Simulation summary

formula & symmetry & theory & remark & result & experimental value \\
\hline
hexagonal Laves phase Co$_{2}$Mg & - & PBE & - & volume per atom 13 Å³/atom & - \\
Sr2CuTaO6 & R-3 & PBE & - & maximum atomic magnetic moment μ$_{max}$ 0.84 μB; saturation magnetization 0.00 T; ferromagnetic stabilization energy relative to the lowest competing magnetic order -130.4 meV per magnetic atom & - \\
H2Si2O3 & I213 & HSE06 & - & computed bandgap 8.3 eV & - \\
AuNaF$_{2}$ & R$\bar{3}$m & r2SCAN+rVV10 & - & formation energy -1.9 eV/atom & - \\
VRbCl$_{3}$ & P6$_{3}$/mmc & r2SCAN+rVV10 & - & magnetic moment per atom 0.0 μB per atom & - \\
NpAs & Pm$\bar{3}$m & PBE & - & maximum atomic magnetic moment μ$_{max}$ 3.62 μB; saturation magnetization 1.08 T; abs(P(E$_{F}$)) 95 %; ferromagnetic stabilization energy relative to the lowest competing magnetic order 131 meV per magnetic atom & NpAs (Fm-3m): ordered moment = 2.5 μB (for Np) \\
ScAgSe$_{2}$ & Pnma & HSE06 & - & computed direct gap E$_{g}$^dir 1.65 eV & - \\
Th2SeS3 & Pmc21 & rev-vdW-DF2 & the crystal is unstable & energy required to release solid S 2.03 eV/atom & - \\
KCuGaF6 & P-421m & r2SCAN+rVV10 & - & density 3.95 g/cm3; decomposition energy (negative if stable) 37 meV per atom; E$_{coh}$ per atom 4.11 eV/atom & - \\
FeSrNaF$_{6}$ & P2$_{1}$2$_{1}$2$_{1}$ & r2SCAN+U & - & volume per atom 14 Å³/atom & volume = 14.51 Å³/atom (diffraction) \\
(PBrCl2)(PCl5) & P1 & r2SCAN+D4 & - & magnetic moment per atom 0.0 μB per atom & - \\
Si(CN2)2 & P-4n2 & PBE & - & formation energy -0.2 eV/atom & - \\
SnZn$_{3}$Ir$_{5}$Mn & R3m & r2SCAN & - & formation energy -0.3 eV/atom & - \\
AlLuCaO$_{4}$ & C2 & r2SCAN & - & volume per atom 11 Å³/atom & - \\
Bi$_{2}$LaO$_{4}$I & P4/mmm & r2SCAN & - & density 7.89 g/cm3; decomposition energy (negative if stable) -64 meV per atom; E$_{coh}$ per atom 4.69 eV/atom & - \\
Cd$_{3}$Li$_{2}$NaP$_{3}$ & I$\bar{4}$m2 & r2SCAN & - & volume per atom 20 Å³/atom & - \\